Calculated properties

We ran hybrid DFT (HSE06) on MnNi3S4 in #215 (remark: doubtful: it includes the strain energy of another functional's geometry) and found that its formation enthalpy is -0.24 eV atom⁻¹.
Experiment gives Ti2Cu3 (I4/mmm) a volume of 13.77 Å³/atom (diffraction). We ran DFT (PBEsol) on Ti2Cu3 in #139 and found that its average volume per atom is 13.4 A^3/atom.
We ran rev-vdW-DF2 on SnV2S5Te in #156 and found that its average volume per atom is 19.9 A^3/atom.
When SrCuGe in P63/mmc is calculated with rev-vdW-DF2, the DOS near E_F (about ±0.2 eV) is 0.784 states/eV per atom.
Experiment gives unstrained AgGaS2 (I-42d) a band gap of 2.73 eV. When tetragonal AgGaS2 (+1% uniaxial strain along [100]) is calculated with HSEsol, the computed E_g (direct) is 2.133 eV.
We ran GLLB-SC on Cd2GeSe4 in #121 and found that its electron effective mass is 0.19 m₀.
We ran DFT (PBEsol) on MnGe7SeTe7 in Cm (remark: doubtful: the gap is so narrow that the bands may be inverted) and found that its electron effective mass is 0.82 m₀.
In experiments on C (P63/mmc), the band gap is 0.0 eV (graphite, 0 K). When graphite (C) in #194 is calculated with LDA (VWN), the computed energy gap is 0.00 eV.